Calculated properties

formula; symmetry; system; experimental value; functional; remark; calculated band gap [eV]
KAuCl2; C2/m; (1 0 0) surface, film thickness 12.2 Å; -; HSE; -; 4.94
Zr6AlO; R-3; (11-20) surface, film thickness 4.2 Å; -; r2SCAN+SOC; -; 0.00
Mg2Ge2PAs3; P1; -; -; B1WC; -; 1.85
ZnV2O6; C2; -; optical gap = 2.09 eV (from a Tauc plot for an indirect gap, at an unstated temperature, by diffuse reflectance, on a powder); GGA-PBEsol; -; 2.51
Ga2Al2Sb3P; Pm; -; -; GGA-PBEsol; -; 0.00
La6AlTe2; P-62m; (10-10) surface, film thickness 7.5 Å; -; HISS; -; 0.00
Zr2Mo3Ge4; P21/c; (1 0 0) surface, film thickness 12.8 Å; -; r2SCAN+SOC; -; 0.00
MnP-type VS; -; (1 1 0) surface, film thickness 6.9 Å; -; GGA-PBEsol; -; 0.00
Pt2Pd5; C2/m; -; -; r²SCAN; -; 0.00
W3Si4; I4/mmm; (1 0 0) surface, film thickness 7.9 Å; -; HSE; -; 0.00
TlAsTe2; R3m; (11-20) surface, film thickness 10.4 Å; bulk TlAsTe2 (amorphous): optical gap = 0.62 eV (300 K); GGA-PBEsol; -; 0.67
ScAgP2Se6; P-31c; 2D sheet, 3-layer slab; -; HISS; doubtful: the cell may not be fully relaxed; 3.00
RbSb; P212121; -; band gap = 0.88 eV; HSE; -; 1.09
Zr3Mn2Zn; P4/mmm; -; -; r²SCAN; -; 0.00
BaPb4S5; Immm; -; -; HSE; -; 1.62
Ti5Se4; I4/m; (1 0 1) surface, film thickness 6.5 Å; -; HSE; -; 0.00